Calculated properties

When Ga3AlO6 in Cm (+1% uniaxial strain along [010]) is calculated with PET-MAD-S 1.6 (machine-learned potential), the mean atomic volume is 10 A^3/atom.
We ran PET-OMAD-S (machine-learned potential) on ZrHfCN in #123 and found that its mean atomic volume is 12 A^3/atom.
We ran GGA-PBE on TaZr3Hf2N6 in #156 and found that its mean atomic volume is 12 A^3/atom.
When AlHfC2 in #166 is calculated with optB88-vdW, the mean atomic volume is 11 A^3/atom.
We ran SevenNet-l3i5 (machine-learned potential) on AlYLa2O6 in #156 and found that its formation enthalpy is -3.0 eV per atom.
We ran optB86b-vdW on Mo2CsO6 in #227 (remark: doubtful: it includes the strain energy of another functional's geometry) and found that its formation enthalpy is -2.2 eV per atom.
As measured, KBr (Fm-3m) has a band gap of 7.5 eV. When NaCl-type KBr is calculated with GGA-PBEsol, the calculated minimum direct band gap is 4.363 eV.
When rock-salt CsF in #225 is calculated with LAK, the effective mass of electrons is 0.41 m_0.
When VMoTa2C4 in #12 is calculated with GGA-PBEsol, the near-Fermi-level density of states (DOS, window half-width ≈ 0.2 eV) is 0.381 states/eV per atom.
When Sn2SeTe in #123 (with the lattice vectors of Ge2SeTe) is calculated with GGA-PBEsol, the near-Fermi-level density of states (DOS, window half-width ≈ 0.2 eV) is 0.129 states/eV per atom.
We ran r²SCAN on Ge3Pb2C3 in #156 (remark: doubtful: it includes the strain energy of another functional's geometry) and found that its formation enthalpy is 0.9 eV per atom.
When Ni3IrSi8 in #65 is calculated with MACE-MPA-0 (machine-learned potential) (remark: without LO-TO splitting), the ω_max(Γ) is 355 cm^-1.
When Mo4S5Se3 in #6 (ordered, space group Pm, 25% unlike pairs) is calculated with GW (G₀W₀@PBEsol), the calculated minimum direct band gap is 1.516 eV.
When GdInGa2O6 in Cm is calculated with GGA-PBE, the formation enthalpy is -2.1 eV per atom.
When Ta3W4Ag in Pm (at 10 GPa) is calculated with GGA-PBE, the maximum first-shell Ta–neighbour separation r_max is 3.223 Å and the ΔV/V is -3.914 %.
As measured, unstrained SnSe2 (CdI2 type, P-3m1) has a band gap of 0.97 eV (single crystal, 300 K, indirect, forbidden transitions, optical absorption edge). We ran B3PW91 on 1T-SnSe2 in P-3m1 (+1.5% uniaxial strain along [1-100], other dimensions held) and found that its calculated Eg is 1.3 eV.
We ran GGA-PBEsol on ZnHgTe2 in #115 (remark: without LO-TO splitting) and found that its ω_max(Γ) is 173 cm^-1.
We ran LDA on AlIn3O6 in #146 ((10-10) in-plane biaxial strain of -2%) (remark: doubtful) and found that its harmonic mean of the directional hole effective masses is 1.892 m_0 and its E_strain is 8.891 meV atom⁻¹.
When Ga4PAsSb2 in #8 ((001) in-plane biaxial strain of -1.6%) is calculated with HSE, the calculated Eg is 1.0 eV.
We ran GGA-PBEsol on Nb2PbBaO6 in #123 and found that its K0 is 191 GPa.
When a 2D slab of GaInTe2 is calculated with MS2, the formation enthalpy is -0.3 eV per atom.
When ZrHfO4 in #11 ((001) in-plane biaxial strain of +2%) is calculated with GGA-PBEsol, the a is 5.256 Å, the b-axis lattice constant is 3.642 Å, the unit-cell parameter c is 7.029 Å, the mass density is 8.237 g cm⁻³, the nearest-neighbor distance averaged over all atoms is 2.054 Å and the shortest Hf–neighbor distance in the first coordination shell is 2.038 Å.
When Ti2NbHfO8 in #47 ((001) in-plane biaxial strain of +1%) is calculated with GGA-PBEsol, the near-Fermi-level density of states (DOS, window half-width ≈ 0.4 eV) is 0.418 states/eV per atom, the E_strain is 3.643 meV atom⁻¹ and the average in-plane normal stress (+ tensile, − compressive) is 5.418 GPa.
We ran GGA-PBEsol on R-Nb2O5 (+2% strain along [100], no Poisson relaxation) and found that its nearest-neighbor distance averaged over all atoms is 1.868 Å, its shortest Nb–neighbor distance in the first coordination shell is 1.792 Å and its maximum first-shell Nb–neighbour separation r_max is 2.230 Å.
We ran GGA-PBEsol on SnCoLa2O6 in #225 (remark: doubtful: it includes the strain energy of another functional's geometry) and found that its formation enthalpy is -2.3 eV per atom.
We ran GGA-PBE on Al3NSb2 in #156 ((0001) in-plane biaxial strain of -2.4%) (remark: doubtful) and found that its D(EF) is 0.362 states/eV per atom and its E_strain is 7.628 meV atom⁻¹.
We ran GGA-PBEsol on defect chalcopyrite Ga2MnS4 and found that its largest atomic spin magnetic moment is 4.045 Bohr magnetons.
In the lab, Ni3S4 (Fd-3m) shows a volume of 16.05 Å³/atom (diffraction). When spinel Ni3S4 is calculated with GGA-PBE, the mean atomic volume is 15 A^3/atom.
Experimentally, unstrained ZnS (zincblende, F-43m) has a hole mass of 0.59 m_e (300 K). We ran LDA on zinc-blende ZnS in #216 ((001) in-plane biaxial strain of -2.4%) and found that its harmonic mean of the directional hole effective masses is 0.348 m_0, its E_strain is 7.031 meV atom⁻¹ and its average in-plane normal stress (+ tensile, − compressive) is -2.599 GPa.
When NbW2C2N in P3m1 (+3% biaxial strain in the (0001) plane) is calculated with revTPSS, the near-Fermi-level density of states (DOS, window half-width ≈ 0.2 eV) is 0.243 states/eV per atom.
When SnZnO2 in #74 is calculated with PBE+D3(BJ), the mean atomic volume is 17 A^3/atom.
Experimentally, ZrPbO3 (Pbam) at ambient pressure has a density of 8.3 g/cm³. Experimentally, ZrPbO3 (Amm2) has a = 4.134, b = 5.89, c = 5.897 Å (diffraction, on the paper's own axes). We ran GGA-PBEsol on ZrPbO3 in #38 (under 1.5 GPa pressure) and found that its a is 4.092 Å, its b-axis lattice constant is 5.838 Å, its unit-cell parameter c is 5.953 Å, its mass density is 8.089 g cm⁻³ and its nearest-neighbor distance averaged over all atoms is 2.084 Å.